| Compound | Space group | Theory | Result | expt. |
|---|---|---|---|---|
| monoclinic ordered Hf1.5Zr0.5O | C2/m | r2SCAN meta-GGA | speed of sound (shear waves, polycrystal) 3.129 km/s; ΘD (elastic) 414.9 K | - |
| W6Si3CN2 | P2 | r2SCAN meta-GGA | speed of sound (shear waves, polycrystal) 2.829 km/s; ΘD (elastic) 402.3 K | - |
| PbCd3Se3S | Cm | DFT (PBEsol) | speed of sound (shear waves, polycrystal) 1.298 km/s; ΘD (elastic) 143.9 K; harmonic average of the effective mass of holes over crystal directions 0.693 mₑ | - |
| orthorhombic InAl3As2P2 | Pmm2 | DFT (PBEsol) | speed of sound (shear waves, polycrystal) 3.229 km/s; ΘD (elastic) 377.8 K | - |
| monoclinic Ba2Sr2Au4AsP3 | C2 | PET-MAD-S 1.6 (machine-learned potential) | speed of sound (shear waves, polycrystal) 2.026 km/s; ΘD (elastic) 229.9 K | - |
| InGaS2 | P21/m | DFT (PBEsol) | speed of sound (shear waves, polycrystal) 1.357 km/s; ΘD (elastic) 151.3 K | - |
| hexagonal SrPd3CuAg | P63/mmc | MACE-MPA-0 (machine-learned potential) | speed of sound (shear waves, polycrystal) 2.213 km/s; ΘD (elastic) 274.3 K | - |
| monoclinic Fe2Cu4Al5In3 | C2 | PET-OMat-S (machine-learned potential) | speed of sound (shear waves, polycrystal) 2.628 km/s; ΘD (elastic) 348.2 K | - |
| tetragonal ZnCdHg2Te4 | P-42m | Stillinger-Weber (force field) | speed of sound (shear waves, polycrystal) 1.574 km/s; ΘD (elastic) 164.8 K | - |
| triclinic FrAgSnCl5F | P1 | DFT (PBEsol) | speed of sound (shear waves, polycrystal) 1.041 km/s; ΘD (elastic) 110.7 K | - |
| Sr2Li2CuAgO4 | C2 | SevenNet-0 (machine-learned potential) | speed of sound (shear waves, polycrystal) 2.312 km/s; ΘD (elastic) 311.6 K | - |
| tetragonal SrCaZn2Cl8 | I-4 | DFT (PBEsol) | speed of sound (shear waves, polycrystal) 2.162 km/s; ΘD (elastic) 251.6 K | - |
| Nb2Mn3Ge | P63/mmc | DFT (PBEsol) | speed of sound (shear waves, polycrystal) 3.327 km/s; ΘD (elastic) 467.6 K | - |
| rhombohedral Cs2K2CdAsP | R3m | SevenNet-l3i5 (machine-learned potential) | speed of sound (shear waves, polycrystal) 1.324 km/s; ΘD (elastic) 125.5 K | - |
| orthorhombic Mo4AlSi3Ge4 | Imm2 | PET-MAD-S 1.6 (machine-learned potential) | speed of sound (shear waves, polycrystal) 4.454 km/s; ΘD (elastic) 601.0 K | - |
| orthorhombic Sc8Sn2SeS5 | Immm | DFT (PBEsol) | speed of sound (shear waves, polycrystal) 3.306 km/s; ΘD (elastic) 408.8 K | - |
| monoclinic AlGa3NPAs2 | Cm | GFN1-xTB (tight binding) | speed of sound (shear waves, polycrystal) 2.823 km/s; ΘD (elastic) 345.8 K | - |
| hexagonal FeCoSi | P-62m | r2SCAN meta-GGA | speed of sound (shear waves, polycrystal) 3.816 km/s; ΘD (elastic) 563.5 K | - |
| monoclinic CsZnI3 | C2/m | DFT (PBEsol) | speed of sound (shear waves, polycrystal) 0.918 km/s; ΘD (elastic) 87.53 K | - |
| orthorhombic La2Pt2SiGe3 | Amm2 | PET-MAD-S 1.6 (machine-learned potential) | speed of sound (shear waves, polycrystal) 2.097 km/s; ΘD (elastic) 253.6 K | - |
| monoclinic Hf3ZrPd4Ge4 | Cm | PET-OMAD-S (machine-learned potential) | speed of sound (shear waves, polycrystal) 2.315 km/s; ΘD (elastic) 299.5 K | - |
| monoclinic ordered ZnSe0.5Te0.5 | Cm | DFT (PBEsol) | speed of sound (shear waves, polycrystal) 2.164 km/s; ΘD (elastic) 246.0 K | - |
| orthorhombic MgCd2ZnTe2S2 | Cmm2 | PET-OMAD-S (machine-learned potential) | speed of sound (shear waves, polycrystal) 1.869 km/s; ΘD (elastic) 208.0 K | - |
| rhombohedral ordered Ta0.5Nb0.5 | R-3m | MACE-MPA-0 (machine-learned potential) | speed of sound (shear waves, polycrystal) 2.243 km/s; ΘD (elastic) 283.4 K | Ta0.5Nb0.5 (alloy, Im-3m): Debye temperature = 260 K (calorimetric, low-temperature specific heat) |